DFT results

Crystal & Symmetry & System & Functional & Remark & Result & observed \\
\hline
MgTlH3 & Pm-3m & - & HSE06@PBE & - & calculated direct gap E$_{g}$,dir 3.668 eV & - \\
trigonal SnNb$_{3}$C$_{2}$Ge$_{2}$ & P3m1 & - & PBE & doubtful & V/N 18 Å^3/atom & - \\
cubic cobalt metal & Fm$\bar{3}$m & - & PBE & - & V/N 11 Å^3/atom & volume = 11.17 Å³/atom (diffraction) \\
Sn5SiGe6 & P3m1 & -1% biaxial strain in the (11-20) plane & HSEsol & doubtful: the k-points may have missed a band edge, or a crossing of bands & calculated direct gap E$_{g}$,dir 0.156 eV & - \\
rhombohedral Sn$_{2}$STe & R$\bar{3}$m & - & PET-OMat-S (machine-learned potential) & - & V/N 29 Å^3/atom & - \\
WMoAsP & Pmm2 & +4.5% uniaxial strain along [010] & PBE & - & largest W–ligand distance in the first coordination shell 2.620 Å; mean transverse normal strain -1.747 % & - \\
GaAlNP & Pmm2 & - & PBE & - & K$_{0}$ 113 GPa & - \\
PbFe2ZrO6 & R3 & - & PBE & - & calculated energy band gap 0.9 eV & - \\